Simulation summary

Task: estimate the PBEsol result for CoPtNi3Al3 (Pm) (+2.25% shear strain between [001] and [010]).
Answer: computed bandgap energy 0.00 eV

Task: estimate the LDA (VWN) result for BP (No. 187) (remark: doubtful: the k-points may have missed a band edge, or a crossing of bands).
Answer: hole eff. mass (directional harmonic avg.) 0.207 m_0

Task: estimate the PBEsol result for Pt3Cd4 (C2/m).
Answer: density of states at the Fermi level 0.419 states/eV per atom

Task: estimate the MACE-MPA-0 (machine-learned potential) result for a two-dimensional crystal of BN.
Answer: average two-dimensional elastic modulus E$_{2D}$ 173.9 N/m

Task: estimate the HSE06@PBE result for ordered Hf$_{0.75}$Zr$_{0.25}$O$_2$ (No. 1) (+4.5% shear strain between [010] and [001]).
Answer: computed bandgap energy 5.84 eV

Task: estimate the RPBE result for Au$_3$RbS$_2$ (No. 12) (-1.5% uniaxial strain along [010]).
Answer: computed lowest direct bandgap 1.693 eV

Q: What does PBE give for ordered InP$_{0.6}$As$_{0.4}$ (No. 160)?
A: The ρ$_{calc}$ is 4.900 g cm⁻³, the mean NN distance is 2.600 Å, the lattice parameter a is 4.279 Å, the unit-cell parameter c is 52.39 Å and the average nearest-neighbor distance at the 4-coordinate In site is 2.620 Å.

Task: estimate the PBEsol result for Al$_2$YLuO$_6$ (No. 123).
Answer: ρ$_{calc}$ 6.970 g cm⁻³, mean NN distance 1.983 Å, lattice parameter a 3.667 Å, unit-cell parameter c 7.333 Å and average nearest-neighbor distance at the 12-coordinate Lu site 2.588 Å

Q: What does PBE give for AlInO$_3$ (No. 8) (-1.5% uniaxial strain along [001])?
A: The longest Al–neighbour distance in the first coordination sphere is 2.058 Å and the avg. transverse strain ε$_T$ is 0.619 %.

As measured, Rh (Fm-3m) has a volume of 13.75 Å³/atom (diffraction).
Q: What does PBE give for Rh (Fm-3m)?
A: The V/N is 14.2 A^3/atom.

Task: estimate the PET-OMat-S (machine-learned potential) result for MoSi$_3$C$_4$ (No. 156) (remark: without LO-TO splitting).
Answer: ω$_{max}$(Γ) 828 cm-1

Q: What does r2SCAN give for Ni$_2$CoIrSi$_4$ (No. 6)?
A: The electronic DOS in a window of about ±0.2 eV centered on the Fermi energy is 0.332 states/eV per atom.

Q: What does PET-MAD-S 1.6 (machine-learned potential) give for Zr$_2$Pb$_4$Sb$_2$O$_{13}$ (No. 44)?
A: The V/N is 14.6 A^3/atom.

Q: What does PBEsol give for La2Mg17 (R-3m)?
A: The B$_0$ is 39 GPa.

Q: What does rev-vdW-DF2 give for W4S3Se2Te3 (Pm) (+3% biaxial strain in the (001) plane)?
A: The strain-induced change in total energy is 23.79 meV/atom and the average of the two in-plane principal stresses (tension taken as positive) is 5.359 GPa.

Task: estimate the LDA result for a two-dimensional crystal of Sn$_3$CdO$_4$ (+1% uniaxial strain in its plane, at right angles to a shortest lattice vector).
Answer: computed lowest direct bandgap 1.961 eV

Task: estimate the PBE result for CoRhRuTa (No. 47) (at 2.5 GPa).
Answer: electronic DOS in a window of about ±0.2 eV centered on the Fermi energy 0.935 states/eV per atom and average electron speed at the Fermi level 3.744 10⁵ m/s

Task: estimate the LDA result for AlVAs2I2 (Amm2).
Answer: magnetization M 0.00 Bohr magnetons per atom

Measurements on MoSe2 (2H, P63/mmc) find a band gap of 1.1 eV (indirect, bulk).
Q: What does HSE03 give for MoSe$_2$ (No. 164)?
A: The computed bandgap energy is 0.00 eV.

Q: What does PBEsol give for Ba2TiPbO6 (Amm2) (remark: doubtful)?
A: The hole eff. mass (directional harmonic avg.) is 0.806 m_0.

Q: What does PBE+D3(BJ) give for WMoSSe3 (Pmn21) (-1% biaxial strain in the (010) plane)?
A: The longest W–neighbour distance in the first coordination sphere is 2.525 Å and the out-of-plane strain normal to (010) is 0.393 %.

Task: estimate the PBE+D3(BJ) result for Pb$_2$Al$_2$La (No. 164) (remark: doubtful).
Answer: electronic DOS in a window of about ±0.2 eV centered on the Fermi energy 0.449 states/eV per atom

Task: estimate the PBEsol result for rock-salt SrTe (No. 225) (-1.2% biaxial strain in the (111) plane) (remark: without LO-TO splitting).
Answer: ω$_{max}$(Γ) 124 cm-1

Q: What does r2SCAN give for Cr$_2$Pb$_2$K$_2$O$_7$ (No. 147)?
A: The highest spin magnetic moment among all atomic sites is 1.790 μ_B.

Task: estimate the r2SCAN result for BiAsSe$_4$ (No. 88).
Answer: electronic DOS in a window of about ±0.4 eV centered on the Fermi energy 0.416 states/eV per atom

Q: What does r2SCAN give for YGaBN$_3$ (No. 156)?
A: The computed lowest direct bandgap is 2.098 eV.

Q: What does PBE give for NiLa$_2$S$_4$ (No. 139)?
A: The lattice parameter a is 4.697 Å, the unit-cell parameter c is 14.73 Å, the ρ$_{calc}$ is 4.751 g cm⁻³, the mean NN distance is 2.625 Å, the shortest Ni–neighbor distance in the first coordination shell is 2.349 Å and the longest Ni–neighbour distance in the first coordination sphere is 2.349 Å.

Q: What does PBE give for Nb$_3$HfO$_8$ (No. 8) (remark: doubtful)?
A: The electronic DOS in a window of about ±0.4 eV centered on the Fermi energy is 0.389 states/eV per atom.

Q: What does MACE-MPA-0 (machine-learned potential) give for Tl$_2$Cs$_2$Br$_3$Cl$_3$ (No. 42) (+0.8% uniaxial strain along [010])?
A: The V/N is 39.7 A^3/atom.

Task: estimate the LDA (VWN) result for K$_3$Cl$_2$Br (No. 164) (+2% biaxial strain in the (0001) plane).
Answer: computed lowest direct bandgap 4.268 eV

Task: estimate the GFN1-xTB (tight binding) result for Ga$_4$NPAs$_2$ (No. 39).
Answer: V/N 20.3 A^3/atom

Q: What does PET-OMat-S (machine-learned potential) give for Mn$_5$HfO$_6$ (No. 174) (remark: not the ground state)?
A: The V/N is 12.5 A^3/atom.